Simulation summary

According to PBEsol, Sn4PbCdSe6 (space group C2/m) has a reflectivity at 589 nm of 59.89 %, a n at 589 nm of 4.670, a k (589 nm) of 3.797, a n at 193 nm of 1.226 and a k (193 nm) of 1.595. According to PBEsol, SrPdBr6 (space group R-3) has a polycrystalline shear modulus in the Voigt-Reuss-Hill approximation of 7.84 GPa, an aggregate Young's modulus Y (VRH) of 21.43 GPa, a second-order elastic constant C11 of 38.41 GPa, a second-order elastic constant C12 of 19.78 GPa and a second-order elastic constant C13 of 20.77 GPa. According to r2SCAN, Sc3ZrPt2 (space group P4/mmm) has an E_form of -0.89 eV/atom. At the PBEsol level, CdHg3Se3Te (space group Amm2) shows a bulk modulus K of 49 GPa. According to r²SCAN+rVV10, TiWMoSe6 (space group P3m1) has a second-order elastic constant C44 of 12.76 GPa and a Voigt-Reuss-Hill Poisson ratio ν_VRH of 0.238. At the LDA level, ordered GeSe0.5Te0.5 (space group Cm) (+3% biaxial strain in (001), no Poisson relaxation) shows a calculated electronic band gap of 0.31 eV. At the LDA level, TiAgZn6 (space group P4/mmm) shows a mean density of states in a window of roughly ±0.2 eV centred on E_F of 0.373 states/eV per atom. According to PBEsol, L12-ordered Fe3Pt has an E_form of -0.04 eV/atom. According to PBEsol, In3Ga2BSb6 (space group P3m1) ((11-20) plane strained biaxially by -1%) has an E_strained − E_unstrained of 1.983 meV atom⁻¹ and an average in-plane stress (tensile positive) of -0.952 GPa. According to r2SCAN, KNaSrCaI6 (space group R3) has an electron effective mass m* of 0.32 m_e. According to HSE06, TaCoNi2 (space group P4/mmm) has a lowest optical-branch frequency at the BZ center (negative for an imaginary mode) of 147.5 cm-1. According to r2SCAN, CaCrOF4 (space group Fdd2) has a net spin moment of 0.29 μB/atom. At the PBEsol level, InGaS3 (space group P61) ((0001) plane strained biaxially by -2%) shows an E_strained − E_unstrained of 4.305 meV atom⁻¹ and an average in-plane stress (tensile positive) of -1.388 GPa. According to r2SCAN, YNi4Cd (space group F-43m) (+1% biaxial strain in (001), no Poisson relaxation) has a mean density of states in a window of roughly ±0.2 eV centred on E_F of 0.683 states/eV per atom, an E_strained − E_unstrained of 2.632 meV atom⁻¹ and an average in-plane stress (tensile positive) of 3.184 GPa. At the HSE06+BSE level, corundum-type gallium oxide ((10-10) plane strained biaxially by -2.4%) shows a 589 nm refractive index with excitonic contributions included of 1.988. In the lab, Ga2O3 (R-3c) shows a refractive index of 2.01 (film, 269 nm, at 633 nm, spectroscopic ellipsometry). According to WC, YZnPb (space group P63/mmc) has a mean density of states in a window of roughly ±0.4 eV centred on E_F of 0.205 states/eV per atom. According to B1WC, Na2ScCrSe4 (space group P2/m) (++− spin pattern) has a net spin moment of 0.12 μB/atom. At the LDA level, CaTiPb2O6 (space group P4mm) shows a calculated electronic band gap of 0.53 eV. According to rev-vdW-DF2+U, Nb3PtO8 (space group Cm) has a mean density of states in a window of roughly ±0.4 eV centred on E_F of 0.358 states/eV per atom. According to r2SCAN, TiFe2In (space group P4/mmm) (remark: doubtful: it relaxed to a cell whose proportions differ from the given one's by over 8%) has a mean density of states in a window of roughly ±0.2 eV centred on E_F of 0.811 states/eV per atom, an average Fermi velocity of 3.024 10⁵ m/s, a spin polarization ratio near the Fermi energy of -26.01 %, a polycrystalline shear modulus in the Voigt-Reuss-Hill approximation of 25.65 GPa, an aggregate Young's modulus Y (VRH) of 71.20 GPa and a second-order elastic constant C11 of 134.0 GPa. According to GW (G0W0@r²SCAN), ZnTiF6 (zinc hexafluorotitanate) (space group Fm-3m) (under an applied pressure of 4 GPa) has a calculated E_g^dir of 8.669 eV. At the PET-OMat-S (machine-learned potential) level, Mg2CuAlTe4 (space group I-42m) shows a bulk modulus K of 41 GPa. According to r²SCAN+rVV10, C10H7Sb3 (space group P-1) has a calculated electronic band gap of 0.77 eV. According to HSE06+BSE, K2O (potassium oxide) (space group Pnma) has a reflectivity at 589 nm of 10.77 % and a n at 589 nm of 1.977. According to PET-MAD-S 1.6 (machine-learned potential), Cd5Hg2Se7 (space group R3m) has a polycrystalline shear modulus in the Voigt-Reuss-Hill approximation of 14.48 GPa, an aggregate Young's modulus Y (VRH) of 39.43 GPa, a second-order elastic constant C11 of 71.45 GPa, a second-order elastic constant C12 of 37.88 GPa, a second-order elastic constant C13 of 33.57 GPa and a second-order elastic constant C33 of 75.81 GPa. At the HSE06 level, Sr3MoO6 (space group C2/m) (under an applied pressure of 5 GPa) shows a lowest photon energy hν with α ≥ 10 μm⁻¹ of 4.355 eV, a reflectivity at 589 nm of 12.50 %, a n at 589 nm of 2.094, a k (589 nm) of 0.000, a n at 193 nm of 1.497 and a k (193 nm) of 0.614. According to optB88-vdW, Zr4Pt7Ge6 (space group Im-3m) (at 2.5 GPa) has a mean density of states in a window of roughly ±0.4 eV centred on E_F of 0.723 states/eV per atom. According to HISS, Fe3Pt4In (space group Pmmm) (fixed Fe3Pt4Al cell) has a mean density of states in a window of roughly ±0.2 eV centred on E_F of 0.267 states/eV per atom, a spin polarization ratio near the Fermi energy of -30.85 % and a largest on-site spin moment of 3.435 μ_B. According to r²SCAN+D3(BJ), C22H12S4 (space group P-1) (remark: doubtful: the cell isn't fully relaxed) has an electron effective mass m* of 3.48 m_e. At the PBEsol level, Zr4WMn5 (space group P4/mmm) shows a D_calc of 9.128 g/cm3, an average nearest-neighbour interatomic distance of 2.666 Å, a lattice constant a of 3.089 Å, a c of 15.70 Å and an average nearest-neighbor distance at the 8-coordinate Zr site of 2.715 Å. According to MACE-MPA-0 (machine-learned potential), FeSi2 (iron disilicide) (space group P6/mmm) has a ΔE relative to Cmce of 676.9 meV atom⁻¹. At the r2SCAN level, MgRuIn (space group Amm2) ((001) plane strained biaxially by -2.4%) shows a lattice constant a of 4.309 Å, a b of 3.279 Å, a c of 14.02 Å, a D_calc of 8.052 g/cm3, an average nearest-neighbour interatomic distance of 2.746 Å and a min. In–1NN distance of 2.725 Å.